Within MACE-MPA-0 (machine-learned potential), tetragonal Sr3Co2O5Cl2 [I4/mmm] ((001) in-plane biaxial strain of +2%, no out-of-plane cell relaxation) is found to have an energy relative to the unstrained cell of 7.035 meV/atom and a mean in-plane stress, positive in tension of 3.179 GPa. orthorhombic Ca2HfSnO6 [Amm2] was studied in LAK, where its mean electron effective mass equals 0.39 electron masses. monoclinic LaLuSi2O7 [C2] (sheared by +6.75% between the [100] and [010] axes) was studied in r2SCAN, where its theoretical band gap equals 5.26 eV. SiPb [I-4m2] was studied in LDA, where its density of states within about 0.2 eV of the Fermi level equals 0.466 states/eV per atom and its mean Fermi velocity equals 11.92 10⁵ m/s. trigonal PbTiCSe [P3m1] was studied in r2SCAN+rVV10, where its theoretical band gap equals 0.00 eV. Within r2SCAN, ferroelectric orthorhombic HfO2 is found to have a hole mass (harmonic mean over directions) of 1.898 m_e. trigonal InB2N3 [P3m1] was studied in PBEsol (remark: without LO-TO splitting), where its highest zone-center phonon frequency equals 1246 cm⁻¹. tetragonal Fe2RuNi2 [I4mm] was studied in PET-OMat-S (machine-learned potential), where its volume equals 11.8 Å³ per atom. Measurements on unstrained InGaO3 (P63/mmc) find a volume of 11.42 Å³/atom (diffraction). rhombohedral InGaO3 [R-3] (ε_biax = -1.2% in the (0001) plane) was studied in PBEsol, where its volume equals 11.0 Å³ per atom. Within PBEsol, rhombohedral Ta2NbW2C5 [R-3m] (under 7.5 GPa pressure) is found to have a density of states within about 0.2 eV of the Fermi level of 0.314 states/eV per atom. Within PBEsol, rock-salt AgCl [Fm-3m] (sheared by +1.5% between the [001] and [110] axes) is found to have a mean distance to the nearest neighbour of 2.722 Å, a shortest distance from Ag to its first shell of neighbours of 2.722 Å and a longest distance from Ag to its first shell of neighbours of 2.722 Å. Within PBE, orthorhombic ordered Na0.5Li0.5TaO3 [Cmmm] is found to have a volume of 11.9 Å³ per atom.